Computed values

Formula  Space group  Functional  Remark  Calculated band gap E$_g$ [eV]  measured
ordered Mg$_{0.25}$Cd$_{0.25}$Zn$_{0.5}$Se  I$\bar{4}$2m  DFT (r2SCAN)  -  1.91  -
InCrTeO$_6$  P321  DFT (r2SCAN)  -  1.81  -
Ga2SeS  P-3m1  DD-r²SCANH with spin-orbit coupling  -  2.53  -
Ag$_3$CuIn$_4$Te$_8$  P$\bar{4}$  hybrid DFT (HSE06)  -  0.99  -
MnFe2O4  Imma  r²SCAN+U  -  0.50  MnFe2O4 (Fd-3m): band gap = 1.5 eV (nanostructure, 6 nm, diffuse reflectance)
Ca2HoZn3  P4/mmm  DFT (r2SCAN)  4f levels left out  0.00  -
ZnAlAsS  R3m  HSE06+D3  -  2.34  -
MgPdBi$_2$  P4/nmm  r²SCAN+rVV10  -  0.00  -
SrBi$_2$O$_6$  P$\bar{3}$1m  an optimally tuned hybrid with spin-orbit coupling  -  3.30  optical gap = 2.0 eV (diffuse reflectance)
Ba$_3$TiO$_5$  I4/mcm  DD-r²SCANH with spin-orbit coupling  -  5.18  -
Sc$_2$MgHf  P4/mmm  DFT (r2SCAN)  -  0.00  -
Ag$_2$BeSiTe$_4$  I$\bar{4}$  hybrid DFT (HSE06)  -  1.78  -
Na2CdSnS4  I-4  hybrid DFT (HSE06)  -  2.97  -
NbSb$_3$O$_8$  Pc  hybrid DFT (HSE06)  -  3.11  -
ilmenite-type ZnGeO$_3$  -  an optimally tuned hybrid with spin-orbit coupling  -  5.11  -
ordered Sc$_{3.5}$In$_{1.5}$N  Cmmm  hybrid DFT (HSE06)  -  0.00  -